DFT results

When BaClF (P4/nmm) is measured, the volume is 23.56 Å³/atom (diffraction). Within r2SCAN+rVV10, matlockite-type BaClF is found to have a mean atomic volume of 22.9 Å³ per atom.
In the lab, KCl (Fm-3m) shows a = 6.28 Å (298 K, x-ray diffraction). Within revPBE+D3, sylvite (KCl) is found to have a lattice constant a of 6.323 angstrom.
In experiments on Sn2SrSe4 (Fdd2), a = 21.892, b = 21.893, c = 13.547 Å (293 K, diffraction, on the paper's own axes). Within BEEF-vdW, Sn2SrSe4 [Fdd2] (remark: it relaxed far from the starting structure) is found to have a lattice constant a of 21.800 angstrom, a b lattice parameter of 21.619 angstrom and a unit cell dimension c of 15.541 angstrom.
Experimentally, Pb3Zr5 (P63/mcm) has a volume of 23.04 Å³/atom (diffraction). Pb3Zr5 [P6_3/mcm] was studied in HSE06+D3, where its mean atomic volume equals 22.1 Å³ per atom.
In experiments on CsF (Fm-3m), the formation enthalpy is -545 kJ/mol. rock-salt CsF [Fm-3m] was studied in B3LYP, where its formation enthalpy equals -2.82 eV atom⁻¹.
When CuSO4·5H2O (P-1) is measured, the volume is 8.55 Å³/atom (295 K, diffraction). chalcanthite (CuSO4·5H2O) was studied in AM05, where its mean atomic volume equals 9.0 Å³ per atom.
In experiments on GaSb (F-43m), the band gap is 0.7 eV (zincblende, 300 K). zinc-blende GaSb was studied in DFT-HSE06, where its calculated bandgap equals 0.74 eV.
As measured, CrBr3 (R-3) has a formation enthalpy of -427 kJ/mol, or -1.11 eV/atom (298 K). Within optB86b-vdW, rhombohedral CrBr3 is found to have a formation enthalpy of -0.80 eV atom⁻¹.
Within r2SCAN0, sulvanite VCu3S4 is found to have a calculated min. direct gap of 3.26 eV.
Experimentally, Mn2SiO4 (Pnma) has a bulk modulus of 129 GPa. Mn2SiO4 [Pnma] was studied in BEEF-vdW, where its compression modulus equals 109 GPa.
When NaF (Fm-3m) is measured, the formation enthalpy is -136 kcal/mol (from solid metal and gaseous halogen). Within optB88-vdW, rock-salt NaF [Fm-3m] is found to have a formation enthalpy of -2.93 eV atom⁻¹.
Measurements on SnMnPd2 (Fm-3m) find a saturation moment per atom of 1.06 μB (L2_1). Within HSE06+D3, Heusler SnMnPd2 is found to have a magnetic moment per atom of 1.13 μB/atom.